Computed values

## La12Sb3PO28 (C2/m, No. 12)
DD-r²SCANH with spin-orbit coupling results
calculated band-gap energy: 5.3 eV

## Gd24Ga7BO48(021) surface (Cm, No. 8)
r2SCAN results
surface formation energy: 1.1 J/m2

## YSbSe3 (R3m, No. 160)
HSE06 results
calculated band-gap energy: 1.1 eV

## CaAl4O7 (C2/c, No. 15)
first-order quasi-harmonic phonons in HSE06 (with r²SCAN's k-mesh correction) results
quasi-harmonic atomic volume at 300 K (HSE06): 12.53 Å³ per atom
fraction of the positive contribution to thermal expansion canceled by modes with negative Grüneisen parameters at 300 K (HSE06): 26 %
experiment: volume = 12.40 Å³/atom (diffraction)